First-principles data

Cu2O4ScY in P-3m1, -1.2% biaxial strain in the (0001) plane | GGA-PBEsol | average electron effective mass: 0.91 m0
Cr2PdTe6 in P-31m, +1% uniaxial strain along [11-20], other dimensions held | OFR2 | D(E) averaged from about 0.2 eV below to about 0.2 eV above EF: 0.419 states/eV per atom | electron spin polarization in an energy window around EF: 28.80 % | maximum local spin moment: 2.887 Bohr magnetons
CaO3Sb in R-3, +3% shear strain between [11-20] and [0001] | SevenNet-l3i5 (machine-learned potential) | strain energy Es: 2.058 meV atom⁻¹ | shearing stress: 1.556 GPa
NaInSe2 in R-3m | GW (G0W0 from PBE) | calculated bandgap energy: 1.88 eV
AgNb2 in I4/mmm | r²SCAN | crystallographic density Dx: 9.198 g/cc | mean nearest-neighbour distance: 2.772 angstrom | lattice constant a: 2.772 angstrom | cell length c: 13.80 angstrom | Nb-site bond length averaged over the 12 nearest neighbours: 2.940 angstrom
MoO4Pt in P-1 | MS-PBEl | calculated bandgap energy: 0.00 eV
AuNi9Sn2 in P4/mmm | r²SCAN | D(E) averaged from about 0.4 eV below to about 0.4 eV above EF: 0.941 states/eV per atom | electron spin polarization in an energy window around EF: -45.79 % | maximum local spin moment: 0.655 Bohr magnetons
C12H11Cl3CoN6 in P-1, at 1 GPa | r²SCAN+D3(BJ) (remark: doubtful: two programs disagree under rVV10) | lattice constant a: 6.447 angstrom | unit-cell parameter b: 9.617 angstrom | cell length c: 12.12 angstrom | min. Cl–1NN distance: 2.000 angstrom | first-shell Cl bond distance (max.): 2.512 angstrom; vs experimental value: C12H11Cl3CoN6 (P-1): a = 6.717, b = 9.674, c = 12.513 Å (single crystal, 100 K, single-crystal X-ray diffraction, on the paper's own axes)